InCu3O2 (R-3m), (0001) surface, 13.0 Å film / LDA / computed electronic band gap: 0.3 eV
ThSe2S (Pm) / rVV10 / E_form: -1.5 eV/atom
HfNbO4 (hafnium niobium oxide) (Pmmn), (010) facet, 7.2 Å thin film / r2SCAN / surface energy: 1.0 J m-2
NaAlAsI (Fmmm), (110) surface, 5.9 Å film / LDA / valence band maximum below the vacuum level: 4.6 eV
MgHg2ZnTe4 (magnesium mercury zinc telluride) (I-4) / PET-OMat-S (machine-learned potential) / volume per atom: 34 Å^3/atom
LaBiOSe2 (P4/nmm), (100) facet, 8.2 Å thin film / MACE-MPA-0+D3(BJ) (machine-learned potential) / surface energy: 0.7 J m-2
WMoSi4 (C2/m), (100) surface, 11.8 Å film / optB88-vdW / mean density of states in a window of roughly ±0.2 eV centred on EF: 0.402 states/eV per atom
δ-WN (P-6m2), (11-20) surface, 10.0 Å film / PBE / surface energy: 1.6 J m-2
HfZrN2 (hafnium zirconium nitride) (P-6m2), (11-20) facet, 7.9 Å thin film / optB88-vdW / mean density of states in a window of roughly ±0.2 eV centred on EF: 0.529 states/eV per atom
IrPtGe2 (Pmn21), (010) surface, 11.0 Å film / r2SCAN / workfunction: 4.9 eV
PtPdSi2 (platinum palladium silicide) (Pmn2_1) / vdW-DF / E_form: -0.4 eV/atom
Bi2Te3 (R-3m), sheet, 2 layers / PBE+D3(BJ) / conduction band minimum below the vacuum level: 4.4 eV; vs experimental value: Bi2Te3 (R-3m): electron affinity 5.2 eV
iron(II) selenide (P4/nmm), two-dimensional crystal, 2 monolayers / LDA (remark: doubtful) / workfunction: 4.6 eV; vs experimental value: FeSe (P4/nmm): work function 5.05 eV (on the (001) face, by laser photoemission, on a cleaved crystal)
3R-WS2 (R3m) / r²SCAN+rVV10 / computed electronic band gap: 1.0 eV; vs experimental value: optical gap 2.07 eV (3R)
alpha-calcium fluoride / PBEsol / static relative permittivity: 8; vs experimental value: static permittivity 6.8 (fluorite, 298 K, colourless)
TiNb2MoN4 (titanium niobium molybdenum nitride) (P-6m2) / PET-MAD-S 1.6 (machine-learned potential) / lowest optical-branch frequency at the BZ center (negative for an imaginary mode): 119.2 cm^-1
TiSnSe4 (titanium tin selenide) (P2_1/m), two-dimensional crystal, 2 monolayers / LDA / cleavage energy: 0.3 J m-2
GaAlB2N4 (R3m) / PBEsol / lattice parameter a: 2.865 Å / unit-cell parameter c: 28.22 Å
HfZrTi2O8 (hafnium zirconium titanium oxide) (Cmm2), P-on-O substitution (site 2 of 4), 12.5% P-doped / PBEsol / net spin magnetisation per cell: 1 Bohr magnetons / largest local spin magnetic moment μ_spin: 0.343 Bohr magnetons
L12 FePd3, (111) facet, 6.6 Å thin film / PBEsol / average nearest-neighbour interatomic distance: 2.652 Å / slab thickness d between the centres of the outermost atoms: 4.412 Å / separation of the closest pair of atoms: 2.620 Å
SnGeSi4 (Imm2), (010) facet, 18.0-Å-thick slab passivated with hydrogen / WC / conduction band minimum below the vacuum level: 3.8 eV
Ga2PAs (P3m1), (11-20) facet, 7.8 Å thin film / PBE / conduction band minimum below the vacuum level: 3.8 eV
Ta2NbCN2 (Amm2), (010) facet, 18.2 Å thin film / LDA / average nearest-neighbour interatomic distance: 2.059 Å / slab thickness d between the centres of the outermost atoms: 17.24 Å / separation of the closest pair of atoms: 1.969 Å
InAl3As4 (indium aluminum arsenide) (Cm), (010) facet, 10.2 Å thin film / HSE06@PBE / conduction band minimum below the vacuum level: 3.7 eV
InGaPSb (Cm) / PBE (remark: doubtful: it includes the strain energy of another functional's geometry) / E_form: -0.1 eV/atom
GeC2Si3N8 (Pm) / SCAN / computed electronic band gap: 2.1 eV
In2SeS (P3m1), two-dimensional crystal, 1-layer-thick film / PBE+D3(BJ) (remark: doubtful) / valence band maximum below the vacuum level: 6.1 eV
IrCS4 (P2_1/c) / PBEsol / bulk modulus K: 60 GPa
FeCoO4 (iron cobalt oxide) (P2/m), two-dimensional crystal, 2 monolayers / LDA / workfunction: 7.8 eV
rutile chromium dioxide, (100) facet, 6.6 Å thin film / PBEsol / workfunction: 6.0 eV
B4Sb3As (P-43m) / AM05 / isotropic shear modulus μ (Hill approximation): 93.66 GPa / polycrystalline Young's modulus (Hill): 219.6 GPa / mixing energy relative to BSb and BAs in the F-43m structure: 42.64 meV atom⁻¹ / νH: 0.172 / Vickers hardness HV from an empirical formula: 14.14 GPa / polycrystalline longitudinal sound velocity: 6.289 km/s
TiPtSi (titanium platinum silicide) (F-43m), neutral Li interstitial defect, 24-site supercell / HSE06 / computed maximum bandgap in the neighbourhood of the Fermi energy: 1.611 eV / computed occupied-unoccupied gap: 0.000 eV